Simulation summary

indium selenide (In3Se4) (C2/m); HSE06; computed band gap E_g: 1.12 eV; vs measured: In3Se4 (phase not stated): optical gap 0.55 eV (approximate, self-doped n-type)
GeB2As4O11 (C2); HSE06; computed band gap E_g: 4.90 eV
silver bismuth selenide (AgBiSe2) (Fd-3m); r2SCAN+rVV10; computed band gap E_g: 0.74 eV; vs measured: AgBiSe2 (P-3m1): band gap 0.6 eV (at an unstated temperature)
CoMnO3 (R-3); r2SCAN+U; computed band gap E_g: 1.51 eV
RbLuYSbO6 (C2); r2SCAN0; computed band gap E_g: 6.08 eV
tungsten oxide (WO3) (I-43m); r2SCAN; computed band gap E_g: 1.80 eV; vs measured: WO3 (phase not stated): band gap 2.8 eV (orthorhombic)
GaAlF4 (Cc); HSE06; computed band gap E_g: 3.69 eV
Cs4BaSr3As4O12 (P3); DD-r2SCANH with spin-orbit coupling; computed band gap E_g: 5.82 eV
Hg2As3P (Pc); HSE06; computed band gap E_g: 1.07 eV
silver zinc tin oxide (Ag2ZnSnO4) (P2/m); HSE06; computed band gap E_g: 1.58 eV
Be2Ge3O8 (C2/m); HSE06; computed band gap E_g: 4.08 eV
thallium silver scandium telluride (TlAgSc2Te4) (Cmcm); HSE06; computed band gap E_g: 0.81 eV